Simulation summary

Compound, Symmetry, System, experiment, Theory, Result
rock-salt gallium telluride, -, under 2 GPa pressure, GaTe (C2/m) at ambient pressure: volume 29.94 Å³/atom (diffraction), MACE-MPA-0 (machine-learned potential), volume 25.0 Å³/atom
Cu2ZnPbS4, #40, -, -, DFT (r2SCAN), volume 20.7 Å³/atom
Cs2SrSnGeS4, #8, -, -, evGW0@r2SCAN, calculated minimum direct band gap 2.265 eV
Lu2Mo2C3, #12, "+1.5% (001) biaxial strain, out-of-plane dimension fixed", -, DFT-LDA, calculated E_gap 0.00 eV
PbSb2O6, P-31m, -, "a = 5.301, c = 5.379 Å (diffraction)", DFT (r2SCAN), unit-cell edge length a 5.318 angstrom; unit-cell parameter c 5.405 angstrom; ρ_calc 6.857 g/cc; average nearest-neighbour interatomic distance 2.062 angstrom; distance from antimony to the closest atom in its first coordination shell 1.998 angstrom; distance from Sb to its farthest first-shell neighbor 1.998 angstrom
manganese hexafluorotitanate, #2, -2% equibiaxial strain in (010), -, DFT (r2SCAN), total magnetic moment per atom 0.00 μB/atom
FrMnP, #129, -, -, DFT (PBEsol), total magnetic moment per atom 0.00 μB/atom
TiRuBr6, #162, +0.5% equibiaxial strain in (0001), -, hybrid DFT (HSE06), calculated minimum direct band gap 1.581 eV
Mg4Rh2PtAu, R-3m, +0.5% biaxial strain in the (0001) plane, -, DFT (r2SCAN), density of states within about 0.2 eV of the Fermi energy 0.159 states/eV per atom; strain energy E_s 0.611 meV/atom; average in-plane stress (tensile positive) 1.337 GPa
Ca2LaNbO6, P21/c, "+1% uniaxial strain along [001], other dimensions held", -, hybrid DFT (HSE06), calculated minimum direct band gap 5.054 eV
UPd2Si2, #139, -, "ordered moment 1.9 μB (ThCr2Si2 type, for U, 8 K, elastic neutron scattering)", hybrid DFT (HSE06), density of states within about 0.4 eV of the Fermi energy 0.594 states/eV per atom; maximum local spin moment 2.404 μB
La2PtAuGa4Al8, #139, -, -, hybrid DFT (HSE06), calculated E_gap 0.00 eV
FeRhF5, #15, -, -, PBE+U, enthalpy of formation -2.14 eV/atom
C10H6O2, #2, under 0.5 GPa pressure, -, HSE12, calculated E_gap 4.07 eV
ZrIr2Au, #123, +1% [001] uniaxial strain, -, DFT (r2SCAN), calculated E_gap 0.00 eV
Ga3BP4, #121, -, -, DFT (r2SCAN), average electron effective mass 0.32 m₀